Simulation summary

LDA predicts that the (010) surface of MoBiO4 in Pnc2 (8.1 Å film) has an ionisation energy of 4.82 eV.
mBEEF predicts that an AlMn(1 1 0) slab in No. 221 (slab thickness = 10.3 Å) has a net spin moment of 1.75 μ_B/atom.
rev-vdW-DF2 predicts that a SnAuBa(11-20) slab in No. 194 (slab thickness = 4.7 Å) has an E_vac − EF of 3.56 eV.
PBEsol gives HfTa3Si2 in Fmm2 an electronic DOS in a window of about ±0.4 eV centered on the Fermi energy of 0.555 states/eV per atom.
HISS predicts that a WSi(1 1 0) slab in No. 129 (slab thickness = 11.2 Å) has an E_vac − EF of 4.60 eV.
r²SCAN gives the (100) surface of Ti4Nb4Zn in I4/mmm (4.7 Å film) an E_vac − EF of 3.59 eV.
PBEsol predicts that V_Ni⁰ in Ga3NiRh2 in No. 123 (supercell of 24 atoms) has an electronic DOS in a window of about ±0.4 eV centered on the Fermi energy of 0.426 states/eV per atom.
LDA predicts that a neutral F interstitial in Mo4SSe2Te5 in P3m1 (36-atom cell, from the pure elements) (remark: doubtful: it includes the strain energy of another functional's geometry) has an energy of formation of -1.41 eV.
PBEsol predicts that Pb_Ge in Fe6BGe2 in No. 189 (substitution level 1/6) has a substitution energy of 2.79 eV.
r²SCAN predicts that Mg-site vanadium in wolframite-type WMgO4 in No. 13 (substitution level 1/4) has a substitution energy of 1.57 eV.
r²SCAN gives HfNbZr2Ti4As4 in Amm2 an incompressibility of 152 GPa.
In the lab, NbLaO4 (C2/c) shows an optical gap of 4.35 eV (from a fit that allows for excitons, at an unstated temperature, by diffuse reflectance, on a powder). HSE06 gives Ga_Nb in t-NbLaO4 (substitution level 1/8) (remark: doubtful: the run may have ended in a false, metastable or unconverged electronic or spin state) a calculated width of the largest electronic gap close to EF of 4.336 eV and a calculated HOMO-LUMO gap of 0.000 eV.